DFT results

compound & space group & case & theory & volume [Å³ per atom] & experimental value \\
\hline
TiCo$_{2}$Sn & P4/mmm & - & DFT (PBEsol) & 14 & TiCo2Sn (Fm-3m): volume 13.96 Å³/atom (diffraction) \\
Ni3AlZn2Ga & C2/m & -0.8% biaxial strain in the (010) plane & r2SCAN meta-GGA & 13 & - \\
hafnium pentatelluride & Cmcm & +3% [001] uniaxial strain & rev-vdW-DF2 & 34 & unstrained HfTe5 (Cmcm): volume 32.95 Å³/atom (diffraction) \\
Sc4Zr2Al2SiC & I4/mmm & -1.2% uniaxial strain along [100] & DFT (PBEsol) & 20 & - \\
TaTi & P4/nmm & biaxially strained by +3% in the (100) plane & r2SCAN meta-GGA & 18 & - \\
strontium nickelate & P6$_{3}$mc & - & OFR2 & 12 & - \\
Pr2Zr2O5S2 & I4/mmm & +3% biaxial strain in the (001) plane & r2SCAN meta-GGA & 18 & - \\
PbGe$_{3}$O$_{8}$ & C2/m & -0.8% [010] uniaxial strain & r2SCAN meta-GGA & 10 & - \\
BAl$_{3}$P$_{2}$As$_{2}$ & Cmm2 & - & r2SCAN meta-GGA & 19 & - \\
SrRuTeO6 & P312 & - & MACE-MPA-0+D3(BJ) (machine-learned potential) & 14 & - \\
SrCu & Pm$\bar{3}$m & - & r2SCAN meta-GGA & 26 & - \\
Sr$_{3}$NiO$_{4}$ & R$\bar{3}$c & - & r2SCAN meta-GGA & 16 & - \\
TaNb$_{2}$MoCo$_{8}$ & P3m1 & - & DFT (PBEsol) & 12 & - \\
W2Au & C2/m & - & DFT (PBEsol) & 16 & - \\
nickel disilicide & C2/m & - & r2SCAN meta-GGA & 13 & NiSi2 (Fm-3m): volume 13.17 Å³/atom (diffraction) \\
TiPt4Cu & F-43m & - & EAM (force field) & 16 & - \\